DFT results

Compound, Symmetry, Case, Theory, Remark, Result, experimental value
SnSi₅C₄Ge₂, "P3m1, #156", -, GFN1-xTB (tight binding), -, cell volume per atom 15.1 Å³ per atom, -
Mg₃CoF₈, "Cmmm, #65", "(100) biaxial strain, ε = -1%", MACE-MPA-0 (machine-learned potential), -, cell volume per atom 11.5 Å³ per atom, -
Ga₅AlN₆, "R3, #146", under uniaxial strain of -0.8% in the [0001] direction, GFN1-xTB (tight binding), -, strain energy 0.458 meV/atom; stress along the uniaxial loading direction (positive for tension) -1.446 GPa, -
MgZnW2O8, P2, -, r²SCAN, doubtful: it includes the strain energy of another functional's geometry, formation enthalpy -2.41 eV atom⁻¹, -
HfTiOs2As2, Amm2, -, PET-OMat-S (machine-learned potential), without LO-TO splitting, highest optical phonon frequency at Γ 289 cm⁻¹, -
Cu₂InSb, "P4/mmm, #123", at the lattice parameters of Ag₂InSb, PBE, -, mean carrier speed at the Fermi energy 8.738 10⁵ m/s, -
NbMo₃N₄, "C2/m, #12", -, PBE, -, cell volume per atom 10.3 Å³ per atom, -
In4Te2SeS, P3m1, +4.5% biaxial strain in the (0001) plane, PET-MAD-S 1.6+D3(BJ) (machine-learned potential), -, strain energy 27.61 meV/atom; mean biaxial stress (tension positive) 2.921 GPa, -
graphite (carbon), "P6₃/mmc, #194", "(0001) biaxial strain, ε = +1%", GFN1-xTB (tight binding), -, strain energy 7.774 meV/atom; mean biaxial stress (tension positive) 14.32 GPa, -
PdAgCuIn, "P3m1, #156", -, PBEsol, -, lowest zone-center optical phonon frequency (negative if imaginary) 71.10 cm⁻¹, -
L12 Pt₃Fe, "Pm3̄m, #221", -, SCAN, not the ground state, magnetic moment per atom 1.16 Bohr magnetons per atom, "Pt3Fe (disordered fcc, Fm-3m): saturation moment per atom 1 μB (disordered by cold working, low temperature)"
Hf3ZrSe8, P-42m, -, SevenNet-0+D3(BJ) (machine-learned potential), -, formation enthalpy -1.20 eV atom⁻¹, -
ordered Ge₀.₅Si₂.₅N₄, "Pm, #6", "(001) biaxial strain, ε = -2%", GFN1-xTB (tight binding), -, calculated E_g 4.02 eV, -
Pt4GeSi3, R3, on the lattice of Ni4GeSi3, PBE, -, average distance from each atom to its closest neighbor 2.350 angstrom; average Pt-site bond length (13 nearest neighbors) 2.646 angstrom, -
Ga2AlN3, Immm, -3% uniaxial strain along [100], PBEsol, -, longest N bond length in the first coordination shell 2.116 angstrom; mean lateral strain ε_lat 0.641 %, -
Mg₂AlNbS₆, "R3, #146", -, PBE, doubtful, harmonic mean of the directional hole effective masses 0.558 m_0, -
InGa₂AlO₆, "Cm, #8", "(010) biaxial strain, ε = -0.75%", PBEsol, -, cell volume per atom 11.0 Å³ per atom, -
ordered Al₁.₅Ga₀.₅S₃, "R3, #146", -, PBE, -, calculated E_g 1.86 eV, -
Hf₃SiO₈, "Pmm2, #25", -, PBEsol, -, ρ_calc 9.058 g cm⁻³; average distance from each atom to its closest neighbor 1.897 angstrom; a 3.400 angstrom; lattice parameter b 7.042 angstrom; unit cell dimension c 5.295 angstrom; average Si-site bond length (4 nearest neighbors) 1.777 angstrom, -
AlB₃N₄, "P6̄m2, #187", -, LDA, -, cell volume per atom 9.8 Å³ per atom, -
ditantalum pentoxide, "Cmmm, #65", -, PW91, -, calculated min. direct gap 2.836 eV, "Ta2O5 (Amm2): band gap 4.0 eV (powder, diffuse reflectance)"
ordered GaAs₀.₂₅Sb₀.₇₅, "Amm2, #38", -, PBE, doubtful: the gap is so narrow that the bands may be crossed or inverted, calculated E_g 0.02 eV, "GaAs0.25Sb0.75 (alloy, F-43m): band gap 0.68 eV (polycrystal, 300 K, optical)"
TaMo₂, "P3̄m1, #164", -, LDA, -, calculated E_g 0.00 eV, -
GeSi₅C₅Sn, "Pm, #6", "(001) biaxial strain, ε = -1%", PBE+D3(BJ), -, cell volume per atom 12.2 Å³ per atom, -
Co₂InAsO₆, "R3, #146", -, PBE+U, -, highest spin magnetic moment among all atomic sites 2.690 Bohr magnetons, -
InSe, -, "sheet, +2% uniaxial strain along a shortest lattice vector", LDA (VWN), -, harmonic mean of the directional hole effective masses 0.672 m_0, -
gamma-TiCu, "P4/nmm, #129", 6 GPa, PBE, -, cell volume per atom 13.9 Å³ per atom, TiCu (P4/nmm) at ambient pressure: volume 14.22 Å³/atom (diffraction)
BaSrZr₂O₆, "Pmm2, #25", -, PBEsol, -, static dielectric constant κ 106.2, -
NbC, Fm-3m, on the lattice of HfC, PBE, -, density of electronic states g(E) within roughly 0.2 eV on either side of the Fermi level 0.430 states/eV per atom; mean carrier speed at the Fermi energy 7.177 10⁵ m/s; shear modulus (VRH average) 150.2 GPa; aggregate Young's modulus Y (VRH) 350.9 GPa; elastic stiffness constant C11 380.2 GPa; elastic stiffness constant C12 74.28 GPa, "unstrained NbC (Fm-3m): shear modulus 167 GPa (average shear modulus), Young's modulus 580 GPa; unstrained NbC (rock salt, Fm-3m): C11 620 GPa (single crystal), C12 200 GPa (single crystal)"
BiSb₃SeTe₅, "Cm, #8", "(100) biaxial strain, ε = -1.5%", SevenNet-0+D3(BJ) (machine-learned potential), -, strain energy 2.304 meV/atom; mean biaxial stress (tension positive) -0.792 GPa, -
Ba2AlTaO6, P4/mmm, -, r²SCAN, doubtful, m_e* 0.44 m_0, -
TiMoSe2Te2, Pm, -, PBE+D3(BJ), -, minimum first-shell distance around Te 2.731 angstrom; longest Te bond length in the first coordination shell 2.774 angstrom, -